Calculated properties

DFT-PBE gives tetragonal BaPbTi2O6 (I4mm) an average volume per atom of 14 Å³ per atom.
SevenNet-l3i5 (machine-learned potential) predicts that high quartz (SiO2) has an average volume per atom of 14 Å³ per atom. Measurements on SiO2 (P6222) find a volume of 13.23 Å³/atom (diffraction).
PET-OMat-S (machine-learned potential) gives NiAs-type CrSb an average volume per atom of 21 Å³ per atom. Experimentally, CrSb (P63/mmc) has a volume of 19.88 Å³/atom (diffraction).
SevenNet-0 (machine-learned potential) gives CuMg2GaS4 (I-42m) an average volume per atom of 21 Å³ per atom.
PET-MAD-S 1.6 (machine-learned potential) predicts that monoclinic SrTaNb2C6 (Cm) has an average volume per atom of 13 Å³ per atom.
PET-OMAD-S (machine-learned potential) predicts that orthorhombic HfTi2Ta3N6 (Pmm2) has an average volume per atom of 10 Å³ per atom.
DFT-r2SCAN gives SnSi5C6 (Cm) an average volume per atom of 11 Å³ per atom.
DFT-PBE gives body-centered cubic V an average volume per atom of 13 Å³ per atom. Measurements on V (Im-3m) find a volume of 13.86 Å³/atom (diffraction).
MACE-MPA-0+D3(BJ) (machine-learned potential) predicts that CuAu-ordered InGaSb2 has an average volume per atom of 32 Å³ per atom.
PET-OMAD-S+D3(BJ) (machine-learned potential) predicts that monoclinic Sn4SSe7 (Pm) has an average volume per atom of 23 Å³ per atom.
rigid-ion Morse (force field) predicts that ZnAl2O4 spinel (Fd-3m) has an average volume per atom of 9 Å³ per atom. In the lab, ZnAl2O4 (Fd-3m) shows a volume of 9.44 Å³/atom (diffraction).
DFT-PBEsol predicts that orthorhombic ScVB2 (Pmn21) has an average volume per atom of 11 Å³ per atom.
SevenNet-l3i5 (machine-learned potential) predicts that SrBiSbO6 (P312) has an average volume per atom of 16 Å³ per atom.
DFT-PBEsol gives NaBS2 (P21/c) an average volume per atom of 25 Å³ per atom. Experiment gives NaBS2 (R-3c) a volume of 20.65 Å³/atom (diffraction).
PET-OMat-S (machine-learned potential) gives marcasite-type FeP2 (Pnnm) an average volume per atom of 13 Å³ per atom.
DFT-PBEsol predicts that cubic AuAlGa (F-43m) has an average volume per atom of 18 Å³ per atom.